Sr2ZrSnO6 (Pmm2) by SCAN (remark: doubtful: it includes the strain energy of another functional's geometry) → heat of formation -3.08 eV atom⁻¹
Ru2Ir5Co5 (P3m1), -2.25% biaxial strain in the (0001) plane, other dimensions held by DFT (PBEsol) → net magnetization 0.54 Bohr magnetons per atom
Pb7Sn (P3m1) by PET-OMat-S (machine-learned potential) → volume per atom 42.6 Å^3/atom
Rb2RuHgF6 (Fm-3m) by vdW-DF-cx → largest local spin magnetic moment μ_spin 1.480 μB
PdSe2 (P63/mmc), at 3 GPa by rSCAN → density of electronic states g(E) within roughly 0.2 eV on either side of the Fermi level 0.535 states/eV per atom
aluminum arsenate (I-4) by DFT-LDA (remark: without LO-TO splitting) → highest phonon wavenumber at q = 0 (without LO–TO splitting) 907 cm-1
TaAs (I41md) by PET-OMat-S (machine-learned potential) → volume per atom 17.6 Å^3/atom
HgZnSe2 (P3m1), +1% biaxial strain in the (0001) plane by DFT (r2SCAN) → unit cell dimension a 4.211 Å, unit-cell edge length c 34.37 Å, density 6.667 g/cm3, ⟨d_NN⟩ 2.536 Å, d_min(Se–first shell) 2.443 Å, longest Se bond length in the first coordination shell 2.656 Å
awaruite (FeNi3), +1% biaxial strain in the (001) plane by DFT (PBEsol) → volume per atom 10.7 Å^3/atom; vs experiment: unstrained FeNi3 (Pm-3m): volume = 11.14 Å³/atom (diffraction)
ZnSe2O5 (Pbcn) by DFT (PBE) → calculated E_g^dir 3.105 eV
AgInSn (Cm), -1% biaxial strain in the (010) plane by DFT (PBE) → volume per atom 23.6 Å^3/atom
CoPt2Ni2Si4 (P3m1), -1% uniaxial strain along [0001] by DFT (PBE) → density of electronic states g(E) within roughly 0.2 eV on either side of the Fermi level 0.490 states/eV per atom, strain energy E_s 0.650 meV per atom, uniaxial stress (+ tensile, − compressive) -1.233 GPa